First-principles data

Q: What does PBE+U give for Ba1 Ni1 O2 [#63]?
A: The magnetic moment is 0.00 μ_B/atom.

Q: What does DFT-r2SCAN give for Li1 N3 Zr2 [#71]?
A: The crystallographic density D_x is 5.47 g/cm3.

Q: What does DFT-r2SCAN give for Ba1 O3 Th1 [#167]?
A: The volume is 18.4 Å³/atom.
Measurements on Ba1 O3 Th1 (Pm-3m) find a volume of 17.98 Å³/atom (diffraction).

Q: What does DFT-PBE give for perovskite InCrO₃?
A: The ΔH_f is -1.69 eV/atom.

Q: What does r2SCAN+rVV10 give for Cl9 Cu3 K5 [#107]?
A: The magnetic moment is 0.06 μ_B/atom.

Task: estimate the DFT-r2SCAN result for Fe1 Mo1 N2 [#194].
Answer: maximum on-site magnetic moment 3.35 μ_B, volume magnetization μ_0M 0.00 T, absolute value of the spin polarization at E_F 0.0 % and energy change from FM to the most stable non-FM ordering -28 meV per magnetic atom

Task: estimate the DD-r2SCANH with spin-orbit coupling result for CsRb2BiF6 [R3].
Answer: energy by which the lowest direct gap exceeds the band gap with the DD-r2SCANH functional 0.03 eV

Task: estimate the DFT (LDA) result for O12 Sc2 Si3 Sr3 [#230] (compare: mixture).
Answer: DFT-LDA bandgap E_g 3.84 eV

Q: What does DFT-r2SCAN give for Cs1 F4 Rh1 [#140]?
A: The ΔH_f is -2.27 eV/atom.

Q: What does DFT-r2SCAN give for O2 Rb2 [#171]?
A: The ΔH_f is -1.08 eV/atom.
When O2 Rb2 (Immm) is measured, the formation enthalpy is -472 kJ/mol, or -1.223 eV/atom (298 K).

Q: What does DFT-r2SCAN give for OsCl4 [Cmmm]?
A: The volume is 25.1 Å³/atom.

Q: What does DFT-HSE06 give for Cd1 F5 Ni1 [#15]?
A: The redshift of the HSE06 gap E_g upon FM alignment of the moments is 1.04 eV and the HSE06 band gap in the ferromagnetic state is 2.02 eV.

Q: What does r2SCAN+rVV10 give for Pt1 S2 Tl2 [#157]?
A: The crystallographic density D_x is 9.20 g/cm3, the cohesive energy (E_coh) is 3.79 eV/atom and the DOS at E_F is 0.066 per eV per atom.

Q: What does r2SCAN+U give for K3V5O14 [P31m]?
A: The magnetic moment is 0.00 μ_B/atom.

Q: What does r2SCAN+rVV10 give for Al3 F11 Na2 [#63]?
A: The crystallographic density D_x is 2.98 g/cm3, the decomposition energy (negative if stable) is 58 meV atom⁻¹ and the cohesive energy (E_coh) is 5.11 eV/atom.

Q: What does DFT-PBE give for Ag1 La1 O2 [#166]?
A: The magnetic moment is 0.00 μ_B/atom.